DFT results

Sr2PtCd3Ga4 (space group P-4m2); DFT (PBEsol); calculated VBM–CBM gap: 0.00 eV
LiAg2SbCl6 (space group R3); DFT (r2SCAN); calculated VBM–CBM gap: 3.31 eV
LiZn2GaS4 (space group I-42m); hybrid DFT (HSE06); calculated VBM–CBM gap: 3.71 eV
orthorhombic Mo2C, biaxially strained by +1.5% in the (100) plane; hybrid DFT (HSE06); calculated VBM–CBM gap: 0.00 eV; vs experimental value: unstrained Mo2C (Pbcn): band gap 0 eV (a metal, no gap)
LaFeO3 (space group Imma), -0.8% biaxial strain in the (001) plane; hybrid DFT (HSE06) (remark: doubtful); calculated VBM–CBM gap: 1.79 eV
Mg10N4SeS3 (space group P1); DFT (r2SCAN); calculated VBM–CBM gap: 1.93 eV
Ta3Pb3C4Ge2 (space group Pmm2); hybrid DFT (HSE06); calculated VBM–CBM gap: 0.00 eV
Li2MgSiS4 (space group I-4), biaxially strained by -1% in the (001) plane; B1WC; calculated VBM–CBM gap: 4.51 eV
Mn2PtAl3 (space group Pmmm), magnetic moments in a 90° spiral; hybrid DFT (HSE06); calculated VBM–CBM gap: 0.00 eV
Mo3Pt3Co2 (space group Pmm2), +4.5% shear strain between [001] and [100]; DFT (PBEsol); calculated VBM–CBM gap: 0.00 eV
SnGe5Se5Te (space group P3m1); hybrid DFT (HSE06); calculated VBM–CBM gap: 0.57 eV
ScAgZn2 (space group Fm-3m); WC; calculated VBM–CBM gap: 0.00 eV